MoCu (Pmma) | GGA-PBEsol | volume 13 Å^3/atom
HfZr2CoNi2Al3 (Amm2), under biaxial strain of -1% in the (001) plane | GGA-PBEsol | volume 15 Å^3/atom
MoSi2-type HfPd2 | PET-OMat-S (machine-learned potential) | volume 17 Å^3/atom
Ga5AlP2Sb4 (C2), under biaxial strain of -1.6% in the (001) plane | r²SCAN | volume 25 Å^3/atom
Cs2LiCrH6 (P-3m1), spins ferromagnetic | DFT-LDA | volume 15 Å^3/atom
Al2GaP2As (Imm2) | GGA-PBEsol | volume 21 Å^3/atom
zinc-blende HgS | PET-OMat-S+D3(BJ) (machine-learned potential) | volume 26 Å^3/atom; vs observed: volume 25.05 Å³/atom (diffraction)
chalcopyrite ZnGeAs2, 0.5 GPa | B1WC | volume 22 Å^3/atom; vs observed: ZnGeAs2 (I-42d) at ambient pressure: volume 22.40 Å³/atom (diffraction)
Ag2Cu7 (P-31m) | HSE | volume 13 Å^3/atom
ordered Hf0.25Ti0.75O2 (Cm), under biaxial strain of +1% in the (100) plane | r²SCAN | volume 12 Å^3/atom
RuCo5 (P-62m) | GGA-PBEsol | volume 11 Å^3/atom
Cd2SnPbP3Sb (P1) | GGA-PBEsol | volume 28 Å^3/atom
SrZrSb (I4/mmm), +3.6% biaxial strain in the (001) plane | r²SCAN | volume 31 Å^3/atom
ordered In0.25Al0.75P0.5As0.5 (R3m) | MACE-MPA-0 (machine-learned potential) | volume 23 Å^3/atom
BiCl5 (P63/mmc) | rev-vdW-DF2 | volume 32 Å^3/atom
UReB3 (P63/mmc), +0.8% uniaxial strain along [11-20] | optB86b-vdW | volume 11 Å^3/atom; vs observed: unstrained UReB3 (P63/mmc): volume 11.40 Å³/atom (diffraction)
C22H10Cl4N2 (P-1), 1.5 GPa | HSE06+D3 | volume 11 Å^3/atom; vs observed: C22H10Cl4N2 (P-1) at ambient pressure: volume 12.57 Å³/atom (174 K, diffraction)
TiFe4In (F-43m) | MS-B86bl (remark: doubtful) | volume 13 Å^3/atom
WMoRuCu (Pmm2), 5 GPa | PET-MAD-S 1.6 (machine-learned potential) | volume 14 Å^3/atom
RuNb3C2N2 (P3m1) | GAM | volume 11 Å^3/atom
Sc3Ni2Cu (P-3m1) | HSE | volume 16 Å^3/atom
Be5Fe (F-43m), -3% uniaxial strain along [001] | GGA-PBEsol | volume 8 Å^3/atom
MoAs (Cmcm) | r²SCAN | volume 16 Å^3/atom
Nb9Cu (Cmmm) | r²SCAN | volume 17 Å^3/atom